DFT results

tetragonal AgCuMn₂Sb₂ [P4̄m2, No. 115] / DFT-LDA / net magnetic moment 0.00 μB/atom
Mn2P [P-62m], no spin / DFT (PBE) / lattice constant a 5.658 Å / lattice constant c 3.573 Å / density 7.083 g/cm³ / mean distance to the nearest neighbour 2.227 Å; vs expt.: Mn2P (Fe2P type (C22), P-62m): a = 6.09 Å (X-ray diffraction); Mn2P (P-62m): density 6.33 g/cm³
orthorhombic ZrW [Cmmm, No. 65] / DFT (PBE) / density of states within about 0.2 eV of the Fermi level 1.188 states/eV per atom / mean Fermi velocity 5.245 10⁵ m/s
orthorhombic Nb₂PtPdSi₂ [Pmn2₁, No. 31], +2% biaxial strain in the (001) plane / PET-OMat-S (machine-learned potential) / volume 15.7 Å³/atom
trigonal Ti₈Al₄CN₃ [P3̄m1, No. 164], -1% biaxial strain in the (0001) plane / DFT (r2SCAN) / lattice constant a 2.971 Å / lattice constant c 27.43 Å / density 4.317 g/cm³ / mean distance to the nearest neighbour 2.264 Å / shortest distance from C to its first shell of neighbours 2.080 Å / longest distance from C to its first shell of neighbours 2.080 Å
trigonal Zn₂SeTe [P3m1, No. 156], -0.75% biaxial strain in the (11-20) plane / GLLB-SC / calculated band gap 0.96 eV; vs expt.: unstrained ZnSe0.5Te0.5 (alloy, F-43m): band gap 2.12 eV
orthorhombic MgPb [Pmma, No. 51] / PET-OMat-S (machine-learned potential) / volume 26.5 Å³/atom
monoclinic Na₂CoAlO₄ [C2/m, No. 12], -1.6% uniaxial strain along [001] / DFT (PBEsol) / volume 9.3 Å³/atom
CrF2 [P42/mnm] / r2SCAN+rVV10 (remark: not the ground state) / net magnetic moment 0.00 μB/atom
monoclinic TiSi₂O₆ [C2, No. 5], -2.4% biaxial strain in the (001) plane, other dimensions held / rigid-ion Morse (force field) / energy relative to the unstrained cell 3.717 meV/atom / mean in-plane stress, positive in tension -1.811 GPa
NaCl-type rubidium bromide, at 0.5 GPa / DFT-LDA / volume 36.2 Å³/atom; vs expt.: RbBr (Fm-3m) at ambient pressure: volume 40.65 Å³/atom (diffraction)
Ga7AlP2As6 [R3] / GFN1-xTB (tight binding) / lowest optical phonon at the zone centre (negative if imaginary) 58.10 cm⁻¹
YNbO4 [Pmc21] / MACE-MPA-0 (machine-learned potential) / volume 12.8 Å³/atom; vs expt.: YNbO4 (C2/c): volume 12.22 Å³/atom (diffraction)
TaW3C2N2 [Pmm2] / MACE-MPA-0 (machine-learned potential) / formation energy -0.30 eV/atom
rhombohedral ReSTe [R3m, No. 160], +2% biaxial strain in the (0001) plane / r2SCAN+D3(BJ) / strain normal to the (0001) plane -2.155 %
ThNi2Ge2 [I4/mmm], -0.75% biaxial strain in the (001) plane / DFT (PBEsol) (remark: without LO-TO splitting) / highest zone-center phonon frequency 262 cm-1
tetragonal NaAsTe₂ [P4/mbm, No. 127], at 1.5 GPa / DFT (PBEsol) / lattice constant a 7.135 Å / lattice constant c 3.856 Å / density 5.974 g/cm³ / mean distance to the nearest neighbour 2.949 Å / shortest distance from As to its first shell of neighbours 2.865 Å / longest distance from As to its first shell of neighbours 2.865 Å
monoclinic SnSiO₄ [Pc, No. 7], +1% uniaxial strain along [010] / DFT (r2SCAN) (remark: doubtful) / hole mass (harmonic mean over directions) 5.292 m_e
tetragonal TaRu₂Al [P4/mmm, No. 123] / vdW-DF-C09 / volume 14.5 Å³/atom
alpha-LiAlO2 [R-3m] / rigid-ion Morse (force field) / volume 7.9 Å³/atom; vs expt.: LiAlO2 (P41212): volume 10.43 Å³/atom (345 K, diffraction)
monoclinic HfMo₂TiO₈ [P2/m, No. 10], +1% uniaxial strain along [001] / DFT (PBEsol) / net magnetic moment 0.33 μB/atom
tetragonal K₃Ta₂NbS₉ [P4/mmm, No. 123] / DFT (PBEsol) / formation energy -1.03 eV/atom
monoclinic RuFeTe₂Se₂ [P2/m, No. 10], +1% biaxial strain in the (100) plane / DFT-LDA (remark: doubtful: the gap is so narrow that the bands may be crossed or inverted) / calculated smallest direct gap 0.493 eV
Sn3PtS8 [P-3m1] / rVV10 / hole mass (harmonic mean over directions) 2.078 m_e / shear modulus (Hill average) 23.28 GPa / Young's modulus (Hill average) 58.63 GPa / elastic constant C11 132.9 GPa / elastic constant C12 38.20 GPa
cubic Zr₃Co₆Ga₂ [Im3̄m, No. 229] / DFT (PBE) / net magnetic moment 0.00 μB/atom
monoclinic HfZrTi₂O₈ [P2, No. 3], +1.5% uniaxial strain along [010] / DFT (r2SCAN) / lattice constant a 4.744 Å / lattice constant b 5.720 Å / lattice constant c 5.035 Å / density 5.998 g/cm³ / mean distance to the nearest neighbour 1.917 Å / shortest distance from Zr to its first shell of neighbours 2.043 Å
Ga3Al3P2As4 [P3m1], +1.12% shear strain between [1-100] and [0001] / DFT (PBEsol) / mean distance to the nearest neighbour 2.405 Å / shortest distance from Ga to its first shell of neighbours 2.369 Å / longest distance from Ga to its first shell of neighbours 2.454 Å
monoclinic Be₃CdO₄ [Pm, No. 6], -1.5% biaxial strain in the (001) plane / vdW-DF-cx / calculated smallest direct gap 1.588 eV
trigonal PbSiC₂ [P3m1, No. 156] / GW (G0W0@PBE) / calculated smallest direct gap 0.710 eV
CoNi3Si4 [Pm] / DFT (PBEsol) (remark: doubtful) / lattice constant b 3.241 Å
rhombohedral In₅P₄As [R3m, No. 160] / GFN1-xTB (tight binding) / elastic Debye temperature 243.1 K
trigonal GeBi₂Sb₂Te₇ [P3m1, No. 156] / DFT (r2SCAN) (remark: doubtful: it includes the strain energy of another functional's geometry) / formation energy -0.15 eV/atom